When Rh₈CuAu (space group No. 83) is calculated with PET-MAD-S 1.6 (machine-learned potential), the cell volume per atom is 13.9 Å³ per atom. When InZnRhO₄ (space group No. 74) is calculated with r²SCAN, the cell volume per atom is 11.8 Å³ per atom. We ran HSE on BaCaSb (space group No. 129) and found that its cell volume per atom is 37.3 Å³ per atom. When AuAsO₄ (space group No. 15) is calculated with PET-OMAD-S (machine-learned potential) (remark: doubtful: it relaxed to a cell whose proportions differ from the given one's by over 8%), the cell volume per atom is 16.0 Å³ per atom. When barium hexafluorozirconate (space group No. 225) is calculated with HSE, the cell volume per atom is 24.5 Å³ per atom. Experimentally, BaZrF6 (Cmme) has a volume of 15.02 Å³/atom (293 K, diffraction). We ran DFT-LDA on rhombohedral Al4C3 (space group R-3m) (-1% uniaxial strain along [1-100]) and found that its cell volume per atom is 11.2 Å³ per atom. As measured, unstrained Al4C3 (R-3m) has a volume of 11.42 Å³/atom (diffraction). We ran GGA-PBEsol on MnRuNiAl (space group No. 216) (uniaxial [001] strain of +0.75%) and found that its cell volume per atom is 12.4 Å³ per atom. We ran GGA-PBEsol on NiIn₂ (space group No. 123) and found that its cell volume per atom is 19.1 Å³ per atom. When Pd2In3 (space group P-3m1) is calculated with SCAN, the cell volume per atom is 19.7 Å³ per atom. We ran vdW-DF-cx on HfSnPt₂Se₈ (space group No. 10) (uniaxial [100] strain of -1.2%) and found that its cell volume per atom is 23.4 Å³ per atom. We ran LAK on silver(I) fluoride (space group No. 194) ((0001) biaxial strain, ε = +1.2%) and found that its cell volume per atom is 15.3 Å³ per atom. Experiment gives unstrained AgF (Fm-3m) a volume of 14.89 Å³/atom (diffraction). We ran HSE06+D3(BJ) on BiSeBr (space group P21/m) and found that its cell volume per atom is 30.2 Å³ per atom. When ordered Sn₀.₅Ge₀.₅S₂ (space group No. 65) is calculated with GGA-PBEsol, the cell volume per atom is 21.3 Å³ per atom. When Hf₃Ge₃N₈ (space group No. 166) is calculated with r²SCAN, the cell volume per atom is 11.7 Å³ per atom. When Nb₈Hf (space group No. 139) is calculated with HSE, the cell volume per atom is 18.4 Å³ per atom. We ran r2SCAN+SOC on AgAu₅In₂ (space group No. 139) and found that its cell volume per atom is 18.3 Å³ per atom.